Simulation summary

## monoclinic NaCa<sub>3</sub>Cu<sub>2</sub>O<sub>6</sub> (Cm)
DFT (PBEsol) results
volumetric mass density: 4.20 g/cc
Fermi-level density of states: 0.10 per eV per atom

## orthorhombic BaAl<sub>4</sub>Te<sub>7</sub> (Pmn2<sub>1</sub>)
DFT (r2SCAN) results
formation energy: -0.82 eV per atom

## hexagonal Sr<sub>2</sub>Mg<sub>2</sub>AgP<sub>3</sub> (P6<sub>3</sub>/mmc)
r2SCAN, averaged at 300 K results
average hole effective mass: 0.366 m_0

## rhombohedral trilead diarsenate (Pb<sub>3</sub>(AsO<sub>4</sub>)<sub>2</sub>) (R-3m)
r2SCAN+rVV10 results
frequency of the lowest Γ-point optical mode: -71 cm^-1
max. Gamma-point phonon frequency (incl. LO/TO splitting): 894 cm^-1

## hexagonal Mo<sub>2</sub>CoP<sub>3</sub> (P6<sub>3</sub>/mmc)
DFT (r2SCAN) results
atomic volume: 13.5 A^3/atom

## TlLu2Te6 (I4/mmm)
vdW-DF-cx results
atomic volume: 30.2 A^3/atom

## orthorhombic lithium disilicate (Li<sub>2</sub>Si<sub>2</sub>O<sub>5</sub>) (Ccc2)
DFT (r2SCAN) results
shear modulus G: 53 GPa
Young's modulus: 130 GPa
experimental value: Young's modulus = 122 GPa (polycrystal, 295 K, ultrasonic resonance); Li2Si2O5 (amorphous): shear modulus = 30 GPa

## orthorhombic Na<sub>2</sub>Te<sub>2</sub>O<sub>7</sub> (Imma)
G0W0 with spin-orbit coupling results
computed band gap: 3.55 eV

## Chevrel-phase NaMo<sub>6</sub>Se<sub>8</sub>
r2SCAN, for the best-conducting or the mean polarisation results
remark: above a zero of ε1 at 0.23 eV that is too damped to count
energy of the lowest-lying plasmon mode for the most conducting or the mean polarization: 21.60 eV

## tetragonal NaPd<sub>2</sub>PtCd<sub>2</sub> (P4/mmm)
DFT (r2SCAN) results
atomic volume: 17.5 A^3/atom

## NaAlTe2 (Pna21)
hybrid DFT (HSE06) results
computed band gap: 3.07 eV

## orthorhombic Ce<sub>2</sub>SbON (Cmme)
DFT (r2SCAN) results
formation energy: -2.23 eV per atom

## monoclinic Hg<sub>3</sub>RhSe<sub>2</sub>F<sub>5</sub> (C2/m)
hybrid DFT (HSE06) results
computed band gap: 2.32 eV

## trigonal CeAc<sub>2</sub>O<sub>4</sub>F<sub>2</sub> (P-3m1)
hybrid DFT (HSE06) results
computed band gap: 3.49 eV

## ThBeGe (P63/mmc)
DFT (r2SCAN) results
intrinsic resistivity at 300 K: 13.6 μΩ-cm

## hexagonal KInO<sub>2</sub> (P6<sub>3</sub>/mmc)
hybrid DFT (HSE06) results
computed band gap: 3.73 eV

## monoclinic Mg<sub>2</sub>TaN<sub>3</sub> (C2/c)
DFT (r2SCAN) results
volumetric mass density: 6.14 g/cc
cohesion energy: 5.61 eV per atom

## YbPdAl (Pnma)
DFT (r2SCAN) results
magnetization M: 0.00 μ_B/atom

## monoclinic iron sulfarsenide (FeAsS) (P2<sub>1</sub>/c), temperature: 300, grain: 50
Boltzmann equation in PET-MAD (on a structure that the potential relaxed and DFT didn't) results
Tr(κ<sub>L</sub>)/3 at 300 K (BTE, ML interatomic potential): 30.00 W/m-K
κ<sub>ph</sub> at 300 K along the most thermally conductive direction, from the BTE using a machine learning potential (MLP): 31.50 W/m-K
lattice contribution to the thermal conductivity at 300 K, minimized over direction (Boltzmann equation, ML interatomic potential): 28 W/m-K
max/min LTC anisotropy at 300 K (MLIP-BTE): 1.12
isotropic average of κ<sub>l</sub> at 300 K in the absence of isotopic disorder (MLFF-based Boltzmann transport calculation): 30.40 W/m-K
MLIP-BTE average phonon linewidth normalized by frequency at 300 K: 0.3 %

## monoclinic Ba<sub>8</sub>CdGe<sub>3</sub> (Pm)
DFT (r2SCAN) results
magnetization M: 0.00 μ_B/atom

## monoclinic La<sub>4</sub>BiO<sub>4</sub>(SO<sub>4</sub>)(OH)S<sub>2</sub> (Pc)
DFT (r2SCAN) results
atomic volume: 16.5 A^3/atom

## Mn5Si3-type Y<sub>5</sub>Si<sub>3</sub>
r2SCAN+rVV10 results
magnetization M: 0.00 μ_B/atom

## Na2SO4·H2O (P21)
DFT (r2SCAN) results
computed band gap: 5.28 eV

## monoclinic NaSn<sub>2</sub>Br<sub>5</sub> (P2<sub>1</sub>/m)
r2SCAN+rVV10 results
computed Kane energy E<sub>P</sub> of the lowest direct interband transition: 0.00 eV

## tetragonal CsBaBi (P4/nmm)
r2SCAN+rVV10 results
volumetric mass density: 4.93 g/cc
ΔE vs. competing phases: 46 meV atom⁻¹
cohesion energy: 2.74 eV per atom

## hexagonal antimony arsenide (SbAs) (P6<sub>3</sub>mc)
r2SCAN+rVV10 results
formation energy: 0.09 eV per atom

## Ba2PtIrN2 (Pmmm)
DFT (PBEsol) results
intrinsic resistivity at 300 K: 5.0 μΩ-cm

## hexagonal Sc<sub>2</sub>AsTe (P6<sub>3</sub>/mmc)
DFT (PBEsol) results
intrinsic resistivity at 300 K: 25.1 μΩ-cm

## TiNb2Cd (P4mm)
r2SCAN+rVV10 results
formation energy: 0.03 eV per atom

## pyrite-type MgSe2 (Pa-3)
r2SCAN+rVV10 results
remark: without LO-TO splitting
highest-frequency Γ mode without LO–TO splitting: 274 cm^-1

## rhombohedral strontium uranate (SrUO<sub>4</sub>) (R-3m)
r2SCAN with independent particles and r2SCAN's gap results
high-frequency dielectric constant ε<sub>∞</sub> in the independent-particle approximation: 6.00
polarization anisotropy of the absorption onset: 0.19 eV

## PbHfF6 (Fm-3m)
DFT (r2SCAN) results
ε(0): 8.2